First-principles data

crystal; symmetry; case; functional; remark; result; observed
MgMnSe2; P-4m2; -; LDA; -; "maximum spin magnetic moment on a single atom 4.109 μB; E_MCA (positive: easy axis, negative: easy plane) 0.036 meV atom⁻¹; K_MCA (> 0 for an easy axis) 0.237 MJ/m³; orbital magnetic moment μL of the most magnetic species 0.018 μB"; -
Ga7P2As5; I-4m2; neutral Ga-on-P antisite defect, 28-atom cell, from the pure elements; r2SCAN+D3(BJ)-ATM; doubtful: it includes the strain energy of another functional's geometry; formation energy E_f 2.55 eV; -
YPd2Sn; Fm-3m; (110) surface, 7.1 Å film; mBEEF; -; N(E) within ~0.2 eV of EF 0.379 states/eV per atom; -
Be2PN3; Cmc2_1; N-site Se (next to 3 Be and 1 P), 1 in 18; r2SCAN+D3(BJ)-ATM; -; "cell spin magnetic moment 1 μB; maximum spin magnetic moment on a single atom 0.148 μB"; -
CoPtCuAl5; -; (110)-oriented film, about 8 Å thick; LDA; -; "N(E) within ~0.2 eV of EF 0.451 states/eV per atom; maximum spin magnetic moment on a single atom 0.000 μB"; -
Rh4PtGa5; P4/mmm; (110)-oriented surface, 8.3 Å film; HISS; doubtful: it includes the strain energy of another functional's geometry; surface energy 1.55 J/m^2; -
SrMg2PtGe; I4mm; Mg-site In, 1 in 10; PBEsol; -; N(E) within ~0.4 eV of EF 0.442 states/eV per atom; -
BaCuAs; I41md; (110) surface, 9.4 Å film; PBEsol+U; doubtful: it includes the strain energy of another functional's geometry; surface energy 0.62 J/m^2; -
Cs2K2CdAsP; R3m; -; r2SCAN; -; bulk modulus K 15 GPa; -
In3AlP2As2; Cmm2; As-site S, 1 in 8; r2SCAN; -; "unit cell dimension a 8.307 angstrom; length of lattice vector b 8.341 angstrom; cell parameter along the c axis 5.917 angstrom; mean dopant–neighbour distance over the 4 closest atoms 2.600 angstrom; per-atom volume change ΔV/V0 0.253 %"; -
MoIr; P4/mmm; -; PBEsol; -; average volume per atom 14.5 Å3/atom; MoIr (Pmma): volume 14.64 Å³/atom (diffraction)
lanthanum(III) tungstate; C2/c; W-site Cu (4-fold site), 1 in 6; r2SCAN+rVV10; -; "calculated largest Eg near the Fermi energy 1.379 eV; calculated energy gap between occupied and unoccupied states 1.379 eV"; -
Sr2GeAs2; P21/c; -; mBEEF; -; electron band mass 0.48 m₀; -
Ca6CuPtAu; P312; -; r2SCAN; -; N(E) within ~0.4 eV of EF 0.544 states/eV per atom; -
TiNi5Cu2; I4/mmm; (100) surface, 3.6 Å film; HSE06; doubtful: it includes the strain energy of another functional's geometry; surface energy 2.13 J/m^2; -
GdTlTe2; R-3m; (11-20)-oriented surface, 8.8 Å film; r2SCAN; -; maximum spin magnetic moment on a single atom 6.819 μB; -
CaMgTi2O6; R3; neutral vacant Ca site, 40-atom cell; HSE06; -; "calculated largest Eg near the Fermi energy 2.955 eV; calculated energy gap between occupied and unoccupied states 1.809 eV; cell spin magnetic moment 2 μB; maximum spin magnetic moment on a single atom 0.575 μB"; -
Nb4Rh; R-3m; (0001)-oriented surface, 13.8 Å film; HISS; -; calculated electronic band gap 0.00 eV; -
SiBiTe3; -; sheet; MS0; -; "calculated largest Eg near the Fermi energy 1.599 eV; calculated energy gap between occupied and unoccupied states 1.599 eV"; -
Y5AuSe4; I4/m; (100)-oriented surface, 4.5 Å film; r2SCAN; -; calculated electronic band gap 0.00 eV; -
Ga4N3P; Pm; N-site C (site 3 of 3), 1 in 12; r2SCAN; -; "unit cell dimension a 5.536 angstrom; length of lattice vector b 3.282 angstrom; cell parameter along the c axis 5.893 angstrom; mean dopant–neighbour distance over the 4 closest atoms 1.976 angstrom; per-atom volume change ΔV/V0 -0.039 %"; -
Ba2Pd3In; R-3m; neutral interstitial N atom, 24-atom cell, from the pure elements; r2SCAN; -; formation energy E_f 0.42 eV; -
Ga2AlAs3; C2; -; r2SCAN; -; formation enthalpy -0.51 eV atom⁻¹; -
Ga4Al2PSb4As; P1; -; PBEsol; -; formation enthalpy -0.17 eV atom⁻¹; -
CaRuAsF; P4/nmm; (100) surface, 8.1 Å film; r2SCAN; -; surface energy 1.34 J/m^2; -
ilmenite-type ZnTiO3; R-3; Re substituting for Zn, 1 in 8; LC-ωPBE; -; "calculated energy gap between occupied and unoccupied states 0.000 eV; cell spin magnetic moment 1 μB; maximum spin magnetic moment on a single atom 2.083 μB"; -
molybdenum hemicarbide; Pnnm; (010)-oriented surface, 13.0 Å film; BEEF-vdW; -; calculated electronic band gap 0.00 eV; bulk Mo2C (phase not stated): band gap 0 eV (a metal, no gap)
Pb2SSe; Pm; S-site Te (site 1 of 3), 1 in 12; B3PW91; doubtful: the cells may differ in a second way, such as a distortion that only some of them made, so their differences needn't come from the stated change; "calculated largest Eg near the Fermi energy 1.443 eV; calculated energy gap between occupied and unoccupied states 1.443 eV"; undoped PbS0.5Se0.5 (alloy, Fm-3m): band gap 0.33 eV (300 K)
RbLi2BrCl2; Immm; -; AFQMC; -; E_coh per atom 3.439 eV atom⁻¹; -
trirutile lithium hexafluorogermanate; -; (001)-oriented surface, 8.8 Å film; HISS; -; calculated direct band gap 9.993 eV; -
Ti3Ir2CuGaAl2; Amm2; (010)-oriented surface, 12.4 Å film; vdW-DF-C09; -; workfunction 4.17 eV; -
Mg2Hg2TeSe3; Pm; -; WC; doubtful; hole effective mass mh* harmonically averaged over directions 0.345 m₀; -